Q: What does HISS give for TaMo2S6 (space group Cm, #8)?
A: The D(E) averaged from about 0.2 eV below to about 0.2 eV above E_F is 0.194 states/eV per atom.

Q: What does GGA-PBEsol give for YFe2CoC (space group P4/mmm, #123)?
A: The D(E) averaged from about 0.4 eV below to about 0.4 eV above E_F is 0.969 states/eV per atom, the spin polarization P close to the Fermi level is -37.78 % and the largest local spin magnetic moment μ_spin is 0.868 μB.

Task: estimate the PET-OMat-S+D3(BJ) (machine-learned potential) result for a neutral missing Y atom (site 1 of 3) in Y2Se3 (space group C2/m, #12) (selenium-rich, 30 atoms/cell).
Answer: formation energy 3.33 eV

Task: estimate the DFT-LDA result for TlPtAsO6 (space group P312, #149) (remark: doubtful: it includes the strain energy of another functional's geometry).
Answer: ΔH_f -1.23 eV atom⁻¹

Q: What does r2SCAN+rVV10 give for Ag substituting for Ir in La2MnIr3 (space group R-3m) (1 in 12) (remark: doubtful: it includes the strain energy of another functional's geometry)?
A: The substitution energy is 1.24 eV.

In the lab, undoped LiNbO3 (R3c) shows an optical gap of 3.81 eV (optical absorption).
Q: What does HSE give for Zn at the Li position in ferroelectric LiNbO3 (space group R3c, #161) (1/8 substitution)?
A: The computed width of the largest electronic gap close to E_F is 4.296 eV and the computed E_LUMO − E_HOMO is 0.000 eV.

In experiments on Sr3NBi (Pm-3m), the optical gap is 0.89 eV (at an unstated temperature, by diffuse reflectance, on a powder).
Q: What does evGW0@r2SCAN give for As at the N position in Sr3NBi (space group Pm-3m, #221) (1/7 substitution)?
A: The computed width of the largest electronic gap close to E_F is 0.513 eV and the computed E_LUMO − E_HOMO is 0.513 eV.

Q: What does HSE give for a neutral missing Br atom (site 3 of 4) in MoBr3 (space group Pmmn, #59) (supercell of 32 atoms)?
A: The computed E_LUMO − E_HOMO is 1.763 eV, the net μ_spin per cell is 1 μB and the largest local spin magnetic moment μ_spin is 2.222 μB.

Q: What does r²SCAN give for YPt3As (space group I4mm)?
A: The unit-cell edge length a is 4.026 Å, the c-axis lattice parameter is 11.27 Å, the ρ is 13.62 g/cm3, the average distance from each atom to its closest neighbor is 2.513 Å and the minimum interatomic distance is 2.334 Å.

Task: estimate the PBEsol+D3(BJ) result for a (110) film of HgTl (about 11 Å thick, with Zn for the outermost Hg).
Answer: WF 3.86 eV

Task: estimate the HSE result for a neutral Nb-on-vanadium antisite defect in NbVC (space group C2/m, #12) (supercell of 36 atoms).
Answer: D(E) averaged from about 0.4 eV below to about 0.4 eV above E_F 0.320 states/eV per atom

Q: What does GGA-PBEsol give for Cs2Rb2Ag3AuS2Se2 (space group P1, #1) (remark: doubtful: it relaxed to a cell whose proportions differ from the given one's by over 8%)?
A: The hole conductivity effective mass (directional harmonic mean) is 0.521 mₑ and the excess enthalpy over a mechanical mixture of Amm2 CsRbAg2SSe and Amm2 CsRbAu2SSe is -4.037 meV per atom.

Q: What does r²SCAN give for the (100) surface of Ni6SnTe2 (space group I4mm, #107) (7.5 Å thick film)?
A: The computed band gap is 0.00 eV.

Task: estimate the HSE result for Pb substituting for Ag in Pt2AuAg3 (space group P-3m1) (1 in 18).
Answer: D(E) averaged from about 0.4 eV below to about 0.4 eV above E_F 0.331 states/eV per atom

Task: estimate the r²SCAN result for SrAu4ZnIn (space group I-4m2, #119).
Answer: ΔH_f -0.49 eV atom⁻¹

Task: estimate the HSE06@PBE result for the (010) surface of NaMoO3F (space group P21/m, #11) (3.7 Å thick film).
Answer: E_vac − E_VBM 9.19 eV